Calculated properties

Sn2TiS4Se2 in Cm, Cl_{Se} defect (next to 1 Sn and 2 Ti), doped with 25% chlorine | r²SCAN+rVV10 | calculated max. energy gap near EF: 0.399 eV | calculated energy separation between the highest filled and lowest empty states: 0.000 eV
zinc(II) selenide, slab cut parallel to the (110) plane, ca. 12 Å thick | HSE06@PBE | E_vac − E_CBM: 3.60 eV
NiPdGeSi, slab cut parallel to the (100) plane, thickness: approx. 8 Å, indexing: ordered cell, substitution: Pt for outermost Ge | GGA-PBE | WF: 4.83 eV
molybdenum, (001) surface plane, film thickness 4.7 Å | GGA-PBE | WF: 4.02 eV [measured: work function = 4.4 eV (single crystal, (001) face)]
SnPb4SeTe2S2 in Imm2 | PET-MAD-S 1.6 (machine-learned potential) | highest Gamma-point phonon wavenumber of the calculated cell: 192.7 1/cm
Zn2Cd2S3Se in Pmm2, V_{Cd}^0 defect (next to 2 S and 2 Se), 32-atom cell, μi = μi(pure element) | PBE+D3(BJ) (remark: doubtful: it includes the strain energy of another functional's geometry) | energy of formation: 2.62 eV
Bi2Sb4Se6Te3 in C2/m, 2D sheet, 2L | PET-OMat-S+D3(BJ) (machine-learned potential) | energy of cleavage: 0.37 J m-2
Ge2SSe in P21/m, sheet, 4 layers | GGA-PBE | calculated Eg^dir: 1.123 eV [measured: bulk Ge2SSe (alloy, Pnma): smallest direct gap = 1.38 eV (polarised absorption and photoreflectance)]
InAlPAs in R3m, (11-20) surface, 8.2 Å film | r²SCAN | E_vac − E_VBM: 5.56 eV
tetragonal stannous oxide, 2D sheet, 3L | DFT-LDA | E_vac − E_VBM: 4.43 eV [measured: SnO (P4/nmm): ionisation energy = 4.65 eV (film, p-type, measured in air, photoelectron spectroscopy in air)]
BAlAsSb in R3m, (11-20) surface plane, film thickness 7.7 Å | GGA-PBEsol | average nearest-neighbor distance ⟨dNN⟩: 2.192 angstrom | distance between the top and bottom atomic planes of the slab: 6.597 angstrom | shortest nearest-neighbor distance: 2.019 angstrom
B1 lutetium monoselenide, (110) surface plane, film thickness 8.0 Å | GGA-PBE | density of electronic states g(E) within roughly 0.2 eV on either side of the Fermi level: 0.562 states/eV per atom